{"formula": "Sc3Te2S2", "sg": "C2/m", "xc": "r2SCAN meta-GGA", "lattice constant a [Å]": 12.69, "lattice constant b [Å]": 3.812, "lattice constant c [Å]": 6.987, "density [g/cm³]": 4.508, "mean distance to the nearest neighbour [Å]": 2.702, "β of the conventional cell [°]": 98.28}
{"formula": "Ge₅Si₄C₃", "sg": "Pm, No. 6", "xc": "DFT (PBEsol)", "formation energy [eV/atom]": 0.4}
{"formula": "Co2PtNi", "sg": "P4/mmm", "xc": "DFT (PBEsol)", "volume [Å³/atom]": 12}
{"formula": "C15 Rh₂Pu", "xc": "r2SCAN meta-GGA", "remark": "doubtful; without LO-TO splitting", "highest zone-center phonon [cm-1]": 270}
{"formula": "SnRh₁₀Ge₅", "sg": "Pm, No. 6", "case": "+3% (001) biaxial strain", "xc": "r2SCAN meta-GGA", "density of states within about 0.4 eV of the Fermi level [states/eV per atom]": 0.531, "energy relative to the unstrained cell [meV/atom]": 18.31, "mean in-plane stress, positive in tension [GPa]": 6.127}
{"formula": "Li2O", "sg": "Pnma", "xc": "r2SCAN meta-GGA", "volume [Å³/atom]": 8, "experimental value": "Li2O (Fm-3m): volume 8.19 Å³/atom (diffraction)"}
{"formula": "FePb", "sg": "P6/mmm", "xc": "DFT (PBEsol)", "remark": "doubtful", "magnetocrystalline anisotropy (positive for an easy axis) [meV/atom]": -0.958, "magnetocrystalline anisotropy per volume (positive for an easy axis) [MJ/m³]": -8.032, "orbital moment of the most magnetic element [μB]": 0.087}
{"formula": "Ga₂In₂B₄AsP₇", "sg": "P1, No. 1", "case": "ordered P1 structure with 32% unlike-atom pairs", "xc": "HSE06 hybrid DFT", "remark": "doubtful: a label or description may not fit the structure that was computed", "computed band gap [eV]": 1.1}
{"formula": "RhV", "sg": "Pmma, No. 51", "xc": "DFT (PBEsol)", "density of states within about 0.4 eV of the Fermi level [states/eV per atom]": 1.116, "shear modulus (Hill average) [GPa]": 96.29, "Young's modulus (Hill average) [GPa]": 256.8, "Poisson's ratio (Hill average)": 0.334, "longitudinal speed of sound in a polycrystal [km/s]": 6.307, "transverse speed of sound in a polycrystal [km/s]": 3.152}
{"formula": "GaAl₃Zn₄Rh₄Ir₄", "sg": "P4̄2m, No. 111", "xc": "DFT (PBEsol)", "remark": "doubtful", "density of states within about 0.4 eV of the Fermi level [states/eV per atom]": 0.313}
{"formula": "MgSnO2", "sg": "I4mm", "xc": "r2SCAN+D3(BJ)", "elastic constant C33 [GPa]": 97.25, "elastic constant C44 [GPa]": 16.40, "Poisson's ratio (Hill average)": 0.339}
{"formula": "TlCsF₂", "sg": "Amm2, No. 38", "xc": "DFT-LDA", "hole mass (harmonic mean over directions) [m_e]": 0.718}
{"formula": "InAl2AsSb2", "sg": "Cm", "xc": "PET-OMat-S (machine-learned potential)", "formation energy [eV/atom]": -0.2}
{"formula": "MgMnNb₆", "sg": "Pm3̄, No. 200", "case": "uniaxial strain ∥ [111]: -2.4%", "xc": "DFT (PBEsol)", "volume [Å³/atom]": 17}
{"formula": "LuBaTe₂F", "sg": "P4/mmm, No. 123", "xc": "HSEsol", "computed smallest direct gap [eV]": 1.518}
{"formula": "CrV₄Ti", "sg": "F4̄3m, No. 216", "xc": "DFT (PBEsol)", "density of states within about 0.2 eV of the Fermi level [states/eV per atom]": 1.528, "shear modulus (Hill average) [GPa]": 32.44, "Young's modulus (Hill average) [GPa]": 91.91, "elastic constant C11 [GPa]": 234.6, "elastic constant C12 [GPa]": 158.8, "elastic constant C44 [GPa]": 29.22}
{"formula": "Sn₂Ge₃Se₂Te₃", "sg": "Imm2, No. 44", "case": "uniaxial strain ∥ [001]: +1.5%", "xc": "HSE06 hybrid DFT", "computed band gap [eV]": 0.2}
{"formula": "Co₃Y₃Ge", "sg": "Cmcm, No. 63", "xc": "MACE-MPA-0 (machine-learned potential)", "bulk modulus [GPa]": 87}
{"formula": "tetrataenite (FeNi)", "case": "+2.25% [001]/[100] shear strain", "xc": "DFT (PBEsol)", "magnetic moment [μB/atom]": 1.6, "experimental value": "unstrained FeNi (alloy, Fm-3m): saturation moment per atom 1.64 μB (magnetic induction)"}
{"formula": "In₃Ru", "sg": "P4₂/mnm, No. 136", "xc": "BEEF-vdW", "volume [Å³/atom]": 24}
{"formula": "α-B", "case": "uniaxial strain ∥ [112̄0]: +1.6%", "xc": "DFT-LDA", "computed smallest direct gap [eV]": 1.907, "experimental value": "B (amorphous): smallest direct gap 1.38 eV (film, from spectral dependence of imaginary permittivity, optical constants)"}
{"formula": "Zn₂HgCdS₄", "sg": "P1, No. 1", "xc": "DFT-LDA", "remark": "doubtful: it includes the strain energy of another functional's geometry", "energy relative to the I-4 order [meV/atom]": 12.64}
{"formula": "chalcopyrite CdSiAs₂", "sg": "I4̄2d, No. 122", "xc": "MS1", "formation energy [eV/atom]": -0.1, "experimental value": "formation enthalpy -74.5 kJ/mol, or -0.193 eV/atom"}
{"formula": "Zn₃BeSe₄", "sg": "P4̄3m, No. 215", "case": "under uniaxial strain of +3% in the [001] direction, other dimensions fixed", "xc": "MS-B86bl", "computed smallest direct gap [eV]": 2.023}